Simulation summary

Sb in I41/amd
functional: PET-OMat-S (machine-learned potential)
lowest zone-center optical phonon frequency (negative if imaginary): 70.19 1/cm

Sc2GeSi in Amm2, +0.5% biaxial strain in the (001) plane
functional: DFT-PBEsol
distance from scandium to the furthest atom in its first coordination sphere: 2.984 angstrom
ε_⊥ (normal to the (001) plane): -0.150 %

θ-Al2O3
functional: revPBE
remark: doubtful: it includes the strain energy of another functional's geometry
E_f: -2.82 eV per atom
experimental value: Al2O3 (phase not stated): formation enthalpy = -1676 kJ/mol (298.15 K)

orthorhombic VO2 in Pnma
functional: DFT-PBEsol
mean atomic volume: 15.6 Å^3/atom
experimental value: VO2 (P21/c): volume = 9.84 Å³/atom (diffraction)

trigonal Ga3P2As in P3m1, biaxial ε_∥ = +0.8%, (0001) plane
functional: CHGNet 0.3.0+D3(BJ) (machine-learned potential)
mean atomic volume: 21.0 Å^3/atom

tetragonal TiTaN2 in P4/mmm
functional: AM05
near-Fermi-level density of states (DOS, window half-width ≈ 0.2 eV): 0.440 states/eV per atom

orthorhombic Ba2ScNbO6 in Amm2
functional: DFT-PBEsol
mean atomic volume: 13.9 Å^3/atom

rhombohedral MgI2 in R-3m, biaxial ε_∥ = -2.4%, (0001) plane
functional: PBE+D4
strain energy: 7.796 meV atom⁻¹
average of the two in-plane principal stresses (tension taken as positive): -1.606 GPa

rock-salt MgSe in Fm-3m, +2.4% biaxial strain in the (111) plane, other dimensions held
functional: DFT-PBE
theoretical lowest direct bandgap: 1.958 eV
experimental value: unstrained MgSe (zinc blende, F-43m): band gap = 4.05 eV (300 K)

Mn2P2S3Se3 in Cm, -0.5% biaxial strain in the (001) plane
functional: rev-vdW-DF2
maximum local spin moment: 4.134 Bohr magnetons
strain energy: 0.455 meV atom⁻¹
average of the two in-plane principal stresses (tension taken as positive): -0.601 GPa
experimental value: unstrained MnPS1.5Se1.5 (alloy, layered rhombohedral, MnPSe3 type, R-3): ordered moment = 4.37 μB (for Mn, 15 K, neutron magnetic PDF)

Sr2MnFeO6 in P4/mmm, +1.5% biaxial strain in the (001) plane
functional: DFT-PBEsol
theoretical electronic band gap: 0.00 eV

Na4LiH5 in I4/mmm
functional: HSE06+D3(BJ)
theoretical electronic band gap: 4.68 eV

Zr2S3Se in P-3m1
functional: GFN1-xTB (tight binding)
remark: doubtful: it relaxed to a cell whose proportions differ from the given one's by over 8%
lowest zone-center optical phonon frequency (negative if imaginary): 11.64 1/cm

trigonal ordered W0.5Mo0.5SiC2 in P3m1, biaxial ε_∥ = +1%, (0001) plane
functional: DFT-PBEsol
mean atomic volume: 11.6 Å^3/atom

orthorhombic KAlZr2O6 in Amm2
functional: DFT (LDA)
remark: doubtful: it includes the strain energy of another functional's geometry
E_f: -3.13 eV per atom

hexagonal TiMn2 in P63/mmc, biaxial ε_∥ = -1.2%, (0001) plane
functional: DFT (r2SCAN)
near-Fermi-level density of states (DOS, window half-width ≈ 0.4 eV): 0.640 states/eV per atom
spin polarization near the Fermi level: -17.07 %
maximum local spin moment: 3.337 Bohr magnetons
strain energy: 2.158 meV atom⁻¹
average of the two in-plane principal stresses (tension taken as positive): -2.356 GPa

tetragonal AuReO4 in I41/a
functional: DFT-PBEsol
remark: doubtful: it relaxed to a cell whose proportions differ from the given one's by over 8%
hole effective mass m_h* harmonically averaged over directions: 1.713 m_0

hexagonal ordered Si0.5Sn0.5 in P63mc
functional: HSE06@PBE
theoretical lowest direct bandgap: 0.706 eV

orthorhombic LiYAgP2 in Pmmm
functional: vdW-DF-cx
mean atomic volume: 17.2 Å^3/atom

rhombohedral Cu3TaTe3Se in R3m, biaxial ε_∥ = +1.2%, (10-10) plane
functional: DFT-PBEsol
cell length c: 10.32 angstrom
theoretical density: 6.976 g/cm^3
⟨d_NN⟩: 2.490 angstrom
distance from copper to the furthest atom in its first coordination sphere: 2.956 angstrom

hexagonal Sc5CoSb3 in P63/mcm
functional: DFT-PBE
remark: doubtful
net spin moment: 0.09 μ_B/atom

ordered Mg0.5Cd0.5Br2, two-dimensional crystal
functional: DFT-PBE
theoretical electronic band gap: 3.37 eV

δ′-NbN in P63/mmc
functional: AM05
mean atomic volume: 10.4 Å^3/atom
experimental value: volume = 10.55 Å³/atom (diffraction)

CdMnO2 in R-3m, -2.4% biaxial strain in the (0001) plane
functional: DFT (r2SCAN)
theoretical electronic band gap: 0.00 eV

Cd6TeS3Se2 in Cm
functional: DFT-PBE
conduction-band effective mass: 0.08 m_0

orthorhombic Hf2CoNi3Si4 in C222
functional: SevenNet-l3i5 (machine-learned potential)
mean atomic volume: 13.6 Å^3/atom

YScIn2N4 in Cm, +2% biaxial strain in the (100) plane, other dimensions held
functional: DFT-PBE
theoretical electronic band gap: 0.83 eV

TaWS4 in P-6m2, +0.8% uniaxial strain along [11-20]
functional: PBE+D3(BJ)
mean atomic volume: 18.2 Å^3/atom

Sn3GeSi2N8 in C2, -0.8% uniaxial strain along [010]
functional: DFT-PBE
conduction-band effective mass: 0.20 m_0

BiNbSe4 in Cm
functional: SCAN
mean atomic volume: 27.1 Å^3/atom

orthorhombic ordered Mg0.25Cd0.25Zn0.5S in Amm2, biaxial ε_∥ = +2.4%, (010) plane
functional: DFT (r2SCAN)
unit cell dimension a: 4.019 angstrom
b: 7.702 angstrom
cell length c: 11.53 angstrom
theoretical density: 3.681 g/cm^3
⟨d_NN⟩: 2.401 angstrom
minimum first-shell coordination distance d_min of Cd: 2.537 angstrom

Sr3ZrTiRuO9 in P3m1, -2.4% uniaxial strain along [0001]
functional: MACE-MPA-0 (machine-learned potential)
mean atomic volume: 13.1 Å^3/atom